r2SCAN-L predicts that HfZnBi (space group No. 139) has a volume of 22.7 Å³/atom.

GFN1-xTB (tight binding) gives Ga3BAs4 (space group No. 8) a volume of 21.0 Å³/atom.

PBEsol predicts that Si2CGe (space group No. 8) (-0.75% biaxial strain in the (001) plane) has a volume of 14.8 Å³/atom.

optB88-vdW gives CuAuAgSn2 (space group No. 156) (remark: doubtful: it relaxed to a cell whose proportions differ from the given one's by over 8%) a volume of 21.2 Å³/atom.

LDA predicts that Lu3O4Br (space group P4/mmm) has a volume of 15.3 Å³/atom.

r2SCAN+SOC predicts that ScPtCuZn (space group No. 216) has a volume of 15.2 Å³/atom.

r2SCAN predicts that PbCdSTe (space group R3m) has a volume of 27.2 Å³/atom.

rev-vdW-DF2 gives HfTa3C2 (space group C2/m) a volume of 14.2 Å³/atom.

r2SCAN+D3(BJ) gives In5SbSe9 (space group No. 157) a volume of 26.1 Å³/atom.

r2SCAN+D4 gives KrF2 (space group I4/mmm) (at 4 GPa) a volume of 15.5 Å³/atom.

r2SCAN predicts that SrCaIrPtSn4 (space group No. 38) has a volume of 23.6 Å³/atom.

HSE06 predicts that ZnSnHg4S2Se4 (space group No. 8) has a volume of 27.9 Å³/atom.

GFN1-xTB (tight binding) gives Cu2MgCl4 (space group Aem2) (at 0.5 GPa) a volume of 22.3 Å³/atom.

AM05 gives kesterite CZGS a volume of 18.3 Å³/atom.

PET-OMat-S (machine-learned potential) gives Cd6BeS3Te4 (space group R3m) a volume of 29.8 Å³/atom.

HSE06 predicts that ordered Ga0.4Al0.3In0.3P0.4Sb0.6 (space group No. 8) (at 1.5 GPa) has a volume of 26.3 Å³/atom.

HSE06 gives NbRu4Al3 (space group Cmmm) (+1.6% biaxial strain in the (100) plane) a volume of 14.1 Å³/atom.

r2SCAN+D3(BJ)-ATM predicts that TaSn2 (space group Fddd) has a volume of 22.1 Å³/atom. In the lab, TaSn2 (Fddd) shows a volume of 22.04 Å³/atom (diffraction).

PBEsol gives HgSbAs (space group No. 156) a volume of 25.0 Å³/atom.

PET-OMat-S (machine-learned potential) predicts that La2Cu3ZnSn4 (space group P-4m2) has a volume of 22.1 Å³/atom.

optPBE-vdW gives Pd7Ge (space group No. 225) (-1.2% biaxial strain in the (001) plane) a volume of 15.3 Å³/atom.

r2SCAN+SOC predicts that Ti4AuZn3 (space group P4/mmm) has a volume of 15.6 Å³/atom.

r2SCAN predicts that Tl2NaSbO4 (space group No. 82) (remark: doubtful: it relaxed to a cell whose proportions differ from the given one's by over 8%) has a volume of 19.5 Å³/atom.

MACE-MPA-0 (machine-learned potential) gives Ta2Ni2Al (space group No. 127) a volume of 14.6 Å³/atom.